Computed values

According to PBEsol, Sc<sub>2</sub>FeCo<sub>3</sub> (#166) has a stiffness matrix element C44 of 53.29 GPa, a ν<sub>H</sub> of 0.272, a longitudinal sound velocity v<sub>l</sub> (polycrystalline) of 5.343 km s⁻¹, a transverse acoustic velocity v<sub>T</sub> in polycrystalline form of 2.992 km s⁻¹ and a Debye temperature derived from elastic moduli of 420.4 K.
At the PBEsol level, Zn<sub>2</sub>HgS<sub>2</sub>Te (#119) shows a mass per unit volume of 6.021 g/cm³, a mean nearest-neighbour distance of 2.437 angstrom, an a of 4.080 angstrom, a lattice parameter c of 17.34 angstrom and an average Zn-site bond length (4 nearest neighbors) of 2.480 angstrom.
At the LDA level, Pt<sub>3</sub>In (#139) shows a near-Fermi-level density of states (DOS, window half-width ≈ 0.2 eV) of 0.858 states/eV per atom and a Fermi velocity averaged over the Fermi surface of 3.433 10⁵ m/s.
According to r2SCAN+D3(BJ), C<sub>4</sub>H<sub>4</sub>GaI<sub>3</sub>N<sub>2</sub> (#2) (ε<sub>biax</sub> = -0.8% in the (001) plane) has an a of 7.139 angstrom, a b lattice parameter of 9.290 angstrom, a lattice parameter c of 9.478 angstrom, a mass per unit volume of 3.256 g/cm³, a mean nearest-neighbour distance of 1.495 angstrom and a distance from hydrogen to the closest atom in its first coordination shell of 1.082 angstrom. Experiment gives C4H4GaI3N2 (P-1) a = 7.149, b = 9.399, c = 9.517 Å (single crystal, 123 K, single-crystal X-ray diffraction, on the paper's own axes).